| Crystal | Symmetry | Functional | Remark | Volume [Å³/atom] | expt. |
|---|---|---|---|---|---|
| TaMoSe4 | Cm | PBE+D3(BJ) | - | 20.2 | - |
| tetragonal NbP | I4₁md | GGA-PBE | - | 16.1 | - |
| Hf2ZrTiCl12 | P-31m | PBE+D3(BJ) | - | 25.5 | - |
| tetragonal AlB₂P₃ | I4̄m2 | MACE-MPA-0 (machine-learned potential) | - | 14.1 | - |
| monoclinic Pd₂IrNiSi₈ | P2/m | PET-OMat-S (machine-learned potential) | doubtful: it relaxed to a cell whose proportions differ from the given one's by over 8% | 15.3 | - |
| In2GaAlP4 | Cm | MACE-MPA-0 (machine-learned potential) | - | 23.7 | - |
| CsCl-type YIn | - | LDA | - | 24.5 | volume = 27.65 Å³/atom (diffraction) |
| tetragonal ScAlN₂ | P4/mmm | PET-OMAD-S+D3(BJ) (machine-learned potential) | - | 9.7 | - |
| orthorhombic CdZnSe₂ | Pmc2₁ | PET-OMat-S+D3(BJ) (machine-learned potential) | - | 25.5 | - |
| Co4Ag5Sn3 | P3m1 | MACE-MPA-0 (machine-learned potential) | - | 16.5 | - |
| trigonal LaLuY₂O₆ | P3m1 | GGA-PBE | - | 14.2 | - |
| cubic Sn₇C | P4̄3m | PET-OMAD-S (machine-learned potential) | - | 29.0 | - |
| orthorhombic MgZnO₂ | Cmmm | PET-OMAD-S (machine-learned potential) | - | 12.4 | - |
| orthorhombic Bi₂O₂Se | Fmmm | MACE-MPA-0 (machine-learned potential) | - | 19.1 | Bi2O2Se (I4/mmm): volume = 18.49 Å³/atom (diffraction) |
| orthorhombic Ag₂CuSn | Pmn2₁ | r²SCAN | - | 17.3 | - |
| tetragonal CuGaSeS | P4/mmm | GGA-PBEsol | - | 16.7 | - |
| monoclinic AlBN₂ | Cm | PET-MAD-S 1.6+D3(BJ) (machine-learned potential) | - | 8.0 | - |
| LiS | P63/mmc | PET-OMat-S (machine-learned potential) | - | 16.4 | - |
| tetragonal Ti₂CoIrSb₂ | P4̄m2 | r²SCAN | - | 18.1 | - |
| trigonal AuCuSn₂ | P3̄m1 | GGA-PBE | - | 21.5 | - |
| chalcopyrite MgSiAs₂ | - | PET-MAD-S 1.6 (machine-learned potential) | - | 23.5 | - |
| β-AlGaO₃ | - | GGA-PBEsol | - | 10.1 | - |
| orthorhombic HfZr₃O₈ | Amm2 | PET-MAD-S 1.6 (machine-learned potential) | - | 11.3 | - |
| Li2Au3Sn | C2/m | SevenNet-0 (machine-learned potential) | - | 17.8 | - |